Q: What does r2SCAN+rVV10 give for D019 InTi3 (P6_3/mmc)?
A: The calculated density is 6.02 g cm⁻³, the energy relative to the most stable decomposition products is 18 meV atom⁻¹, the cohesive energy is 4.54 eV per atom and the N(E_F) is 0.67 per eV per atom.

In the lab, MgS (Fm-3m) shows a volume of 17.61 Å³/atom (diffraction).
Task: estimate the r2SCAN meta-GGA result for B4 MgS.
Answer: average volume per atom 22.7 Å³ per atom

Task: estimate the r2SCAN+rVV10 result for PbSc3O (Pm-3m).
Answer: formation energy per atom -1.54 eV per atom

Q: What does r2SCAN meta-GGA give for a L12 AgPt3(111) slab (Pm-3m)?
A: The DFT-r2SCAN adsorption energy of atomic carbon is 1.509 eV, the E_ads of CH3 (r2SCAN) is 0.45 eV and the E_ads(C) − E_ads(CH3) (r²SCAN) is 1.06 eV.

Q: What does r2SCAN meta-GGA give for Ba2MnO4 (I4/mmm)?
A: The bulk modulus B_0 is 109 GPa.

Q: What does r2SCAN meta-GGA give for ZnAuLaP2 (Cm)?
A: The G is 23 GPa and the Young's modulus E is 64 GPa.

Task: estimate the r2SCAN meta-GGA result for In3NbTi4 (I4/mmm).
Answer: computed bandgap 0.00 eV

Task: estimate the HSE06 hybrid DFT result for Zn3LaAs3 (Pnma).
Answer: computed minimum direct band gap 0.59 eV and computed E_gap with SO coupling 0.37 eV

Task: estimate the r2SCAN meta-GGA result for Al3Cu5 (Cmmm).
Answer: bulk modulus B_0 144 GPa

Task: estimate the r2SCAN meta-GGA result for Ga8O18B4 (Cm).
Answer: G 70 GPa and Young's modulus E 182 GPa

Task: estimate the HSE06, as a correction to r2SCAN+U+rVV10 result for the (110) surface of Ca2MnF6 (P42/mnm).
Answer: ionization energy (HSE06) 7.38 eV and depth of the HSE06 conduction band edge below the vacuum level at the most stable surface 1.98 eV

Task: estimate the HSE06 hybrid DFT result for ScInO3 (R-3).
Answer: computed bandgap 4.88 eV